Computed values

Bi1 Br6 Cs1 Sr1 in P312, trigonal, -0.8% biaxial strain in the (11-20) plane / r²SCAN / unit-cell parameter a 7.694 Å / unit-cell parameter c 7.821 Å / crystal density 3.733 g cm⁻³ / ⟨dNN⟩ 2.982 Å / minimum first-shell distance around Sr 3.048 Å / longest Sr–X distance (X = first-shell neighbor) 3.052 Å
In1 Lu1 S2 in R3m, rhombohedral / GGA-PBEsol / hole conductivity effective mass (directional harmonic mean) 0.278 m0 / Hill shear modulus 25.96 GPa / E_Hill 66.08 GPa / elastic modulus C11 84.01 GPa / elastic modulus C12 26.03 GPa
Fe5 Ga1 in Cmmm, orthorhombic / GGA-PBEsol / ΔEf -0.07 eV/atom
Cd1 K1 Na1 Te2 in I4̄m2, tetragonal / DFT-LDA / elastic modulus C13 15.73 GPa / elastic modulus C33 53.09 GPa / elastic modulus C44 3.22 GPa / Poisson's ratio (Voigt–Reuss–Hill average) 0.362
Ba1 F3 Fr1 in R3c, rhombohedral / r²SCAN / ΔEf -3.57 eV/atom
Ba2 Bi2 Mg1 in Cmc2₁, orthorhombic / HSE / calculated bandgap 0.91 eV
Li1 Ta2 in P2₁/m, monoclinic, at 10 GPa / GGA-PBEsol (remark: without LO-TO splitting) / highest phonon wavenumber at q = 0 (without LO–TO splitting) 489 cm⁻¹
Al2 Co1 Mo1 in P4/mmm, tetragonal / MS2 (remark: not the ground state; doubtful) / density of states within about 0.2 eV of the Fermi energy 0.784 states/eV per atom / average band velocity magnitude at EF 2.979 10⁵ m/s
Pb1 Te3 in P4/mmm, tetragonal / PET-OMAD-S (machine-learned potential) / bulk modulus 47 GPa
O1 S1 Sb1 in I4/mmm, tetragonal, +1% uniaxial strain along [110] / HSE (remark: without LO-TO splitting) / highest phonon wavenumber at q = 0 (without LO–TO splitting) 540 cm⁻¹
Ge2 Ir1 Ni1 Pd2 in P4̄m2, tetragonal / r²SCAN / ΔEf -0.40 eV/atom
Al1 In3 Sb4 in Pm, monoclinic, on the lattice of Ga3AlSb4 / r²SCAN / ⟨dNN⟩ 2.625 Å / average distance from the In site to its 4 nearest neighbors 2.696 Å
InVO₄-III / r²SCAN / volume per atom 13.6 Å³ per atom; vs lab value: volume 13.53 Å³/atom (diffraction)
Ag2 Ga1 Lu1 S4 in I4̄, tetragonal / MACE-MPA-0 (machine-learned potential) (remark: without LO-TO splitting) / highest phonon wavenumber at q = 0 (without LO–TO splitting) 324 cm⁻¹
Ir1 La6 O12 in R3̄, rhombohedral / MGGAC / magnetic moment 0.16 μ_B/atom
O7 Si2 Sr1 Zr1 in C2, monoclinic, +2% biaxial strain in the (001) plane, other dimensions held / r²SCAN (remark: without LO-TO splitting) / highest phonon wavenumber at q = 0 (without LO–TO splitting) 946 cm⁻¹